Simulation summary

HgS (mercury sulfide) [P42/mnm] by PBEsol+D3(BJ) => cell volume per atom 26.5 Å3/atom; vs experiment: HgS (F-43m): volume 25.05 Å³/atom (diffraction)
Ca2La2Ru [P4/mmm] by HSE06 hybrid DFT => cell volume per atom 35.7 Å3/atom
wurtzite-derived Mg2SbN3 by PET-MAD-S 1.6 (machine-learned potential) => cell volume per atom 13.6 Å3/atom
Cd6ZnS7 [R3m] by r2SCAN+rVV10 => cell volume per atom 24.2 Å3/atom
MgY2O4 [Fd-3m] by r2SCAN meta-GGA => cell volume per atom 14.3 Å3/atom
ZrGaAl2 [Fmmm] by GGA-PBEsol => cell volume per atom 17.2 Å3/atom
Ca3HgZn2Te6 [P3m1] by GGA-PBEsol => cell volume per atom 35.9 Å3/atom
VIr2Rh [P4/mmm], (110) biaxial strain, ε = +2% by optB88-vdW => cell volume per atom 14.4 Å3/atom
Mg2Zn4Se3S2Te [P1] by PET-MAD-S 1.6 (machine-learned potential) => cell volume per atom 23.7 Å3/atom
CuCdGaS3 [Cm], (001) biaxial strain, ε = +1.5% by r2SCAN meta-GGA => cell volume per atom 20.9 Å3/atom
Mn3Ge [I4/mmm] by r2SCAN meta-GGA (remark: not the ground state; doubtful: it relaxed to a cell whose proportions differ from the given one's by over 8%) => cell volume per atom 14.1 Å3/atom
Sn2CGe [Fmm2] by SevenNet-0 (machine-learned potential) => cell volume per atom 27.0 Å3/atom
BiTeI [P3m1] by HSE06+D3(BJ) => cell volume per atom 35.6 Å3/atom
Pd5SnSe2 [I4/mmm], (001) biaxial strain, ε = +1.5% by rVV10 => cell volume per atom 19.2 Å3/atom
Be2PbS3 [P-3m1] by PET-MAD-S 1.6 (machine-learned potential) => cell volume per atom 16.4 Å3/atom
In2Al5As4P3 [R3m], (0001) biaxial strain, ε = +1% by GFN1-xTB (tight binding) => cell volume per atom 23.0 Å3/atom
ZnGeO3 (zinc metagermanate) [Amm2] by r2SCAN meta-GGA => cell volume per atom 14.2 Å3/atom
Ta8Ag [I4/mmm] by EAM (force field) => cell volume per atom 18.1 Å3/atom
InGa4As2N2Sb [Cm] by r2SCAN meta-GGA => cell volume per atom 19.5 Å3/atom
ordered In0.25Ga0.75P0.25Sb0.75 [P3m1] by PET-MAD-S 1.6 (machine-learned potential) => cell volume per atom 28.2 Å3/atom
ordered ScTe0.5S0.5 [P63/mmc], (0001) biaxial strain, ε = -1.2% by r2SCAN meta-GGA => cell volume per atom 20.7 Å3/atom
ordered Sc0.2Al0.8N [I-4m2] by PET-MAD-S 1.6+D3(BJ) (machine-learned potential) => cell volume per atom 11.1 Å3/atom
Mg2CoPtSb2 [P-4m2] by GGA-PBEsol => cell volume per atom 19.2 Å3/atom
ordered HgS0.25Se0.75 [P-4m2] by r2SCAN meta-GGA => cell volume per atom 28.6 Å3/atom
Ba3LaO4 [I4/mmm] by GGA-PBEsol => cell volume per atom 19.4 Å3/atom
Ra2SeF2 [I4/mmm] by r2SCAN meta-GGA => cell volume per atom 26.6 Å3/atom
Ba3ZrSn2O9 [P-3m1] by GGA-PBEsol => cell volume per atom 14.2 Å3/atom
CuYCl4 [I-4] by HSE06 hybrid DFT => cell volume per atom 31.4 Å3/atom
Ba2As [I4/mmm], (100) biaxial strain, ε = +1.5% by GGA-PBEsol => cell volume per atom 36.5 Å3/atom; vs experiment: unstrained Ba2As (I4/mmm): volume 38.07 Å³/atom (diffraction)
ZrSn2S4Se2 [P3m1] by r2SCAN+D3(BJ) => cell volume per atom 23.9 Å3/atom
V2TiSiC4 [P3m1], +2.25% axial strain in the [0001] direction by DFT-LDA => cell volume per atom 11.2 Å3/atom
HfTiOS [P63mc] by MACE-MPA-0 (machine-learned potential) (remark: doubtful: it relaxed to a cell whose proportions differ from the given one's by over 8%) => cell volume per atom 13.5 Å3/atom